Mg2CdO3 (P-3m1) | optB88-vdW | volume: 11.0 Å³ per atom
rhombohedral In3GaAsSb3 (R3m, rhombohedral) | BLYP | volume: 35.5 Å³ per atom
tetragonal MgCu2B2 (I4/mmm, tetragonal) | r2SCAN+rVV10 | volume: 10.5 Å³ per atom
tetragonal TiNbCoSi2 (I-4m2, tetragonal) | SevenNet-0 (machine-learned potential) | volume: 15.1 Å³ per atom
Pb3S2Se (C2/c), -0.8% biaxial strain in the (001) plane | DFT-LDA | volume: 25.8 Å³ per atom
tetragonal Al5N4P (I-4m2, tetragonal) | DFT-LDA | volume: 11.7 Å³ per atom
orthorhombic TaW3 (Cmcm, orthorhombic) | vdW-DF-cx | volume: 16.3 Å³ per atom
tetragonal Au2TiAl (P4/mmm, tetragonal) | r2SCAN+D3(BJ) | volume: 16.2 Å³ per atom
monoclinic Sn2Bi2Te5 (Cm, monoclinic) | r2SCAN meta-GGA | volume: 35.5 Å³ per atom
SrMnCoP2 (I-4m2) | HSE06 hybrid DFT | volume: 16.2 Å³ per atom
orthorhombic CaMgTi4O8 (Amm2, orthorhombic) | GFN1-xTB (tight binding) | volume: 8.2 Å³ per atom
rhombohedral Ba2MgCu (R3m, rhombohedral) | HSE06 hybrid DFT | volume: 43.2 Å³ per atom
AlB2-type ZrB2 | DFT-LDA | volume: 9.9 Å³ per atom; vs expt.: volume = 10.18 Å³/atom (diffraction)
Nb3Co2Cu (P-3m1), +2% uniaxial strain along [11-20] | optB88-vdW | volume: 14.7 Å³ per atom
Ti3NbAl4 (Pm) | HSE06 hybrid DFT | volume: 16.1 Å³ per atom
tetragonal Cu3Sc3SiSe8 (P-4, tetragonal), (001) in-plane biaxial strain of -2.4% | HSE06 hybrid DFT | volume: 24.7 Å³ per atom